Compound, Symmetry, measured, Functional, Volume [Å³ per atom]
intermetallic BaOsGa3, #221, -, r2SCAN meta-GGA, 23
LiUAsO, #129, -, r2SCAN meta-GGA, 17
Ag2CuBr6 (silver copper bromide), #14, -, r²SCAN+rVV10, 27
C9H11N3O2S, #9, -, r²SCAN+rVV10, 9
Ag2TeF6, P42/mnm, -, r2SCAN meta-GGA, 17
Cs3SbBr7, P4/mbm, -, r²SCAN+rVV10, 39
intermetallic Mg3Zn2Ga, #123, -, r2SCAN meta-GGA, 18
intermetallic Mn2Pd3Au4, #12, -, r2SCAN meta-GGA, 16
Ba5Te4I, #71, -, r²SCAN+rVV10, 43
Rb2IrO2F4, #12, -, r2SCAN meta-GGA, 16
kyawthuite (BiSbO4), -, "volume 12.86 Å³/atom (293 K, diffraction)", r2SCAN meta-GGA, 13
intermetallic Hf2Pd5Pt, #55, -, r2SCAN meta-GGA, 16
Fe5Ga2B2 (iron gallium boride), #64, -, r2SCAN meta-GGA, 11
K2MoO3(SeO3), #14, volume 16.50 Å³/atom (diffraction), r2SCAN meta-GGA, 16
intermetallic Rh4CuIn3, #123, -, r2SCAN meta-GGA, 16
ordered K1.5Na0.5ThO3, #15, volume 17.76 Å³/atom (diffraction), r2SCAN meta-GGA, 18
CsCd2MnI8 (cesium cadmium manganese iodide), #2, -, r²SCAN+U+rVV10, 41
intermetallic Sc6Cu16Al7, #225, -, r2SCAN meta-GGA, 15
intermetallic YScIr2, #123, -, r2SCAN meta-GGA, 18
La4Ni13C4 (lanthanum nickel carbide), #65, -, r2SCAN meta-GGA, 14
Cs3AgCd2Br8, P-3m1, -, r²SCAN+rVV10, 37
Cs2CaPuCl6 (cesium calcium plutonium chloride), #225, -, r²SCAN+rVV10, 33
Ti3AuO, Cmcm, -, r2SCAN meta-GGA, 14
Zr2Ni2Si (zirconium nickel silicide), #15, -, r2SCAN meta-GGA, 15
SrMgIn2I6 (strontium magnesium indium iodide), #146, -, r²SCAN+rVV10, 41
Gd2MoO3(SeO3)3, P-1, "volume 13.41 Å³/atom (293 K, diffraction)", r2SCAN meta-GGA, 14
AsSe2, #4, -, r²SCAN+rVV10, 26
BaNb10SiO19, #173, -, r2SCAN meta-GGA, 12
Ba6CaMg, I4/mmm, -, r2SCAN meta-GGA, 58
Rh2FeGe (rhodium iron germanide), #139, -, r2SCAN meta-GGA, 13
intermetallic Zr2CoAl8, #123, -, r2SCAN meta-GGA, 16
intermetallic RhAuAl2, #38, -, r2SCAN meta-GGA, 15